Sc3Ni7P4 in C2/m, Cu substituting for Ni (site 2 of 4), 1 in 14 | PBEsol | density of states within about 0.4 eV of the Fermi energy: 0.573 states/eV per atom
tetragonal O$_3$RuSr in I4/mcm, germanium atom occupying an oxygen lattice site (6-fold site), 1 of 24 replaced | HSE06 | density of states within about 0.4 eV of the Fermi energy: 0.032 states/eV per atom | spin polarization near the Fermi level: -96.65 % | cell spin magnetic moment: 14 μB | max. atomic spin moment m$_s$: 1.264 μB
tetragonal Ag$_2$Au in I4/mmm, platinum atom occupying a silver lattice site, 1 of 18 replaced | HSE06 (remark: doubtful) | density of states within about 0.4 eV of the Fermi energy: 0.212 states/eV per atom
4Hb-TaSe2 in P63/mmc, In substituting for Ta (site 1 of 2), 1 in 16 | r²SCAN+D3(BJ) (remark: doubtful: the cells may differ in a second way, such as a distortion that only some of them made, so their differences needn't come from the stated change) | density of states within about 0.4 eV of the Fermi energy: 0.470 states/eV per atom
orthorhombic La$_2$Ru$_5$Si$_4$ in Fmmm, neutral interstitial hydrogen atom, simulation box of 33 atoms | r²SCAN+SOC (remark: doubtful: the average over energy may be far from the value at the Fermi level itself, and can even change the other way) | density of states within about 0.4 eV of the Fermi energy: 0.279 states/eV per atom
RbMnAs in P4/nmm | MGGAC | density of states within about 0.4 eV of the Fermi energy: 0.311 states/eV per atom | max. atomic spin moment m$_s$: 3.927 μB [experimental value: ordered moment = 4.05 μB (for Mn, at 10.6 K, by neutron diffraction)]
DyAg2In in Fm-3m | r²SCAN-L | density of states within about 0.4 eV of the Fermi energy: 1.397 states/eV per atom | spin polarization near the Fermi level: -70.99 % | max. atomic spin moment m$_s$: 4.498 μB
hexagonal Se$_4$Ti$_3$ in P6$_3$/m, bromine atom occupying a selenium lattice site (4-fold site), 1 of 16 replaced | r²SCAN | density of states within about 0.4 eV of the Fermi energy: 0.613 states/eV per atom
rhombohedral Ba$_4$O$_{12}$Ru$_3$Ti in R-3m, lanthanum atom occupying a barium lattice site (site 2 of 2), 1 of 8 replaced | PBEsol | density of states within about 0.4 eV of the Fermi energy: 0.445 states/eV per atom | spin polarization near the Fermi level: -18.59 % | cell spin magnetic moment: 5.084 μB | max. atomic spin moment m$_s$: 0.719 μB
orthorhombic Pd$_6$Pt$_2$Rh in Immm | PBEsol | density of states within about 0.4 eV of the Fermi energy: 1.697 states/eV per atom | mixing energy relative to RhPt$_8$ and RhPd$_8$ in the I4/mmm structure: -10.40 meV per atom
Mg3Ir2RhSn3 in P-62m, neutral Mg-on-Sn antisite, 27-atom cell | HSE06 | density of states within about 0.4 eV of the Fermi energy: 0.350 states/eV per atom
orthorhombic Cu$_2$La$_5$Pd in Fmmm, neutral copper on the palladium site, simulation box of 32 atoms | SG4 | density of states within about 0.4 eV of the Fermi energy: 1.273 states/eV per atom